Computed values

AM05 gives rock-salt barium sulfide (uniaxial strain ∥ [110]: +2%) a lowest optical phonon at the zone centre (negative if imaginary) of 142.4 cm⁻¹.

rVV10 gives NbSiC2 [No. 186] (external pressure of 12 GPa) a density of states at the Fermi level of 0.452 states/eV per atom.

r2SCAN predicts that ZrTi2NbSi8 [No. 6] (uniaxial strain ∥ [100]: -1%) has a volume of 15 Å³ per atom.

In experiments on GaN (P63mc), the volume is 11.52 Å³/atom (diffraction). GFN1-xTB (tight binding) gives wurtzite gallium nitride [No. 186] a volume of 13 Å³ per atom.

r2SCAN predicts that RuPdNi2Ge4 [No. 6] has a density of states within about 0.2 eV of the Fermi level of 0.331 states/eV per atom.

PBE+U gives Rb4Mn3CuF12 [No. 38] a net magnetic moment of 0.2 μB per atom.

PBE gives TiMoAl4 [No. 22] a net magnetic moment of 0.2 μB per atom.

r2SCAN predicts that Hf2SnSiO8 [I-4m2] (-1% biaxial strain in the (001) plane) has a volume of 12 Å³ per atom.

Experiment gives TiO2 (P42/mnm) a volume of 10.40 Å³/atom (diffraction). revPBE gives TiO2 (titanium dioxide) [No. 227] a volume of 25 Å³ per atom.

When MgO (rocksalt, Fm-3m) is measured, the band gap is 7.5 eV (direct). PBEsol predicts that MgO (magnesium oxide) [No. 136] has a calculated smallest direct gap of 3.557 eV.

PBE predicts that YCr6Ge6 [P6/mmm] (+1% uniaxial strain along [0001], other dimensions held) has a density of states within about 0.4 eV of the Fermi level of 0.789 states/eV per atom.

mBJ predicts that Cd3Ga2O6 [No. 160] has a mean electron effective mass of 0.33 electron masses.

BLYP gives SrAlSn [No. 187] (fixed SrAlGe cell) a density of states within about 0.2 eV of the Fermi level of 0.379 states/eV per atom and a mean Fermi velocity of 6.056 10⁵ m/s.

PBEsol gives Ba2SnPbO6 [No. 123] a formation energy of -2.1 eV per atom.

rSCAN predicts that Hf3TiCN3 [No. 99] (remark: doubtful: it includes the strain energy of another functional's geometry) has a formation energy of -1.8 eV per atom.

PBEsol gives BaB6 (barium hexaboride) [No. 221] a lowest optical phonon at the zone centre (negative if imaginary) of 187.9 cm⁻¹.